Calculated properties

With PW91, we obtain for HfGa₂ (P6/mmm) a density of electronic states g(E) within roughly 0.2 eV on either side of the Fermi level of 0.370 states/eV per atom and a mean Fermi velocity ⟨vF⟩ of 6.622 10⁵ m/s.
Calculations on ZnPt (P6̄m2) (on the lattice of LiPt) with PW91 yield a density of electronic states g(E) within roughly 0.2 eV on either side of the Fermi level of 0.493 states/eV per atom, a mean Fermi velocity ⟨vF⟩ of 7.245 10⁵ m/s, a direction-averaged Drude plasma frequency of 8.159 eV, an intraband plasma frequency ωp (E ∥ ab) of 7.438 eV, an intraband plasma energy for polarisation parallel to the c axis of 9.437 eV and a direction-averaged ρλ of 6.929 10⁻¹⁶ Ω m².
With DFT (LDA), we obtain for hexagonal titanium diboride (at 2.5 GPa) a density of electronic states g(E) within roughly 0.2 eV on either side of the Fermi level of 0.122 states/eV per atom.
Calculations on zirconium mononitride (Fm3̄m) (on the lattice of ZrC) with DFT-r2SCAN yield a density of electronic states g(E) within roughly 0.2 eV on either side of the Fermi level of 0.358 states/eV per atom, a mean Fermi velocity ⟨vF⟩ of 9.719 10⁵ m/s, a direction-averaged Drude plasma frequency of 8.371 eV and a direction-averaged ρλ of 7.030 10⁻¹⁶ Ω m². In the lab, ZrN (Fm-3m) shows a plasma energy of 8.08 eV (film, Drude-Lorentz fit to a published dielectric function).
Calculations on WMoBSi (P3m1) with DFT-r2SCAN yield a density of electronic states g(E) within roughly 0.2 eV on either side of the Fermi level of 0.650 states/eV per atom, a mean Fermi velocity ⟨vF⟩ of 3.643 10⁵ m/s, a direction-averaged Drude plasma frequency of 4.835 eV, an intraband plasma frequency ωp (E ∥ ab) of 4.524 eV, an intraband plasma energy for polarisation parallel to the c axis of 5.403 eV and a direction-averaged ρλ of 9.504 10⁻¹⁶ Ω m².
With DFT-PBEsol, we obtain for rutile iridium dioxide (at 1.5 GPa) a density of electronic states g(E) within roughly 0.2 eV on either side of the Fermi level of 0.464 states/eV per atom, a direction-averaged Drude plasma frequency of 3.979 eV, an intraband plasma frequency ωp (E ∥ ab) of 4.295 eV, an intraband plasma energy for polarisation parallel to the c axis of 3.256 eV, a direction-averaged ρλ of 11.77 10⁻¹⁶ Ω m² and a (ρλ)_ab of 10.52 10⁻¹⁶ Ω m².
With DFT-PBEsol, we obtain for AgCuAl (P3m1) (on the lattice of PtCuAl) a density of electronic states g(E) within roughly 0.2 eV on either side of the Fermi level of 0.299 states/eV per atom, a mean Fermi velocity ⟨vF⟩ of 8.941 10⁵ m/s, a direction-averaged Drude plasma frequency of 7.724 eV, an intraband plasma frequency ωp (E ∥ ab) of 7.409 eV, an intraband plasma energy for polarisation parallel to the c axis of 8.319 eV and a direction-averaged ρλ of 8.841 10⁻¹⁶ Ω m².
With vdW-DF-C09, we obtain for hexagonal rhenium diboride a density of electronic states g(E) within roughly 0.2 eV on either side of the Fermi level of 0.211 states/eV per atom.
Calculations on Ag₂InSn (P4/mmm) with DFT-r2SCAN yield a density of electronic states g(E) within roughly 0.2 eV on either side of the Fermi level of 0.317 states/eV per atom, a mean Fermi velocity ⟨vF⟩ of 11.92 10⁵ m/s, a direction-averaged Drude plasma frequency of 8.489 eV, an intraband plasma frequency ωp (E ∥ ab) of 8.720 eV, an intraband plasma energy for polarisation parallel to the c axis of 8.008 eV and a direction-averaged ρλ of 9.492 10⁻¹⁶ Ω m².
Calculations on Hf₂CO (R3m) (on the lattice of Hf2CN) with r²SCAN+D3(BJ)-ATM yield a density of electronic states g(E) within roughly 0.2 eV on either side of the Fermi level of 0.310 states/eV per atom.
With DFT-PBE, we obtain for alpha-tungsten carbide (+2.25% biaxial strain in the (10-10) plane) a density of electronic states g(E) within roughly 0.2 eV on either side of the Fermi level of 0.133 states/eV per atom, a direction-averaged Drude plasma frequency of 2.949 eV, a direction-averaged ρλ of 31.70 10⁻¹⁶ Ω m², a strain energy of 27.64 meV atom⁻¹ and an average in-plane normal stress (+ tensile, − compressive) of 18.14 GPa.
With DFT-PBE, we obtain for rock-salt LuS (Fm-3m) a density of electronic states g(E) within roughly 0.2 eV on either side of the Fermi level of 0.431 states/eV per atom, a mean Fermi velocity ⟨vF⟩ of 9.011 10⁵ m/s, a direction-averaged Drude plasma frequency of 7.408 eV and a direction-averaged ρλ of 9.164 10⁻¹⁶ Ω m².